Measurements on Ag2ZnGeS4 (I-42m) find a band gap of 2.5 eV (tetragonal). HSE06@PBE predicts that Ag2ZnGeS4 (space group I-42m) has a calculated bandgap energy of 1.66 eV.
r²SCAN gives PdNiZn2 (space group #47) a calculated bandgap energy of 0.00 eV.
GGA-PBE predicts that a sheet of WTe2 (+3% biaxial strain in its plane) has a calculated bandgap energy of 0.72 eV.
GW (G0W0 from PBEsol) predicts that TeSO6 (space group #148) (at 1.5 GPa) has a calculated bandgap energy of 2.80 eV.
In the lab, ZrSSe (alloy, P-3m1) shows a band gap of 1.32 eV (optical absorption). GW (G0W0 from PBE) gives ZrSSe (space group #156) a calculated bandgap energy of 1.07 eV.
Experimentally, unstrained In0.5Ga0.5Sb (alloy, F-43m) has a band gap of 0.43 eV. PBE+D3(BJ) predicts that CuPt-ordered In0.5Ga0.5Sb (-0.75% isotropic strain within the (0001) plane) has a calculated bandgap energy of 0.00 eV.
GW (G0W0 from PBE) predicts that Si3C5 (space group #215) has a calculated bandgap energy of 2.18 eV.
Measurements on GeSb4Te7 (amorphous) find an optical gap of 0.5 eV (film, optical transmission). rev-vdW-DF2 predicts that hexagonal GeSb4Te7 (-1% isotropic strain within the (0001) plane) (remark: doubtful: the gap is so narrow that the bands may be crossed or inverted) has a calculated bandgap energy of 0.14 eV.
HSE predicts that AlTaO4 (space group #115) has a calculated bandgap energy of 4.44 eV.
HSE06@PBE predicts that SnMgSe2 (space group #99) has a calculated bandgap energy of 0.86 eV.
GGA-PBEsol predicts that CdFeOS (space group #160) (with the lattice vectors of MnFeOS) (remark: doubtful: the gap is so narrow that the bands may be crossed or inverted) has a calculated bandgap energy of 0.09 eV.
HSE06@PBE predicts that ordered Ge0.2Si0.8C (space group #156) has a calculated bandgap energy of 2.56 eV.
WC gives Al3As2Sb (space group Imm2) a calculated bandgap energy of 0.97 eV.
GGA-PBEsol gives SrZn2As2 (space group #129) a calculated bandgap energy of 0.00 eV.
vdW-DF-C09 gives a sheet of Mo3SnS8 a calculated bandgap energy of 0.00 eV.
Experiment gives unstrained Nb3As (Ti3P type, P42/n) a band gap of 0 eV (a metal, no gap). GGA-PBEsol gives Nb3As (space group Pm-3n) (+1.12% shear strain between [001] and [110]) a calculated bandgap energy of 0.00 eV.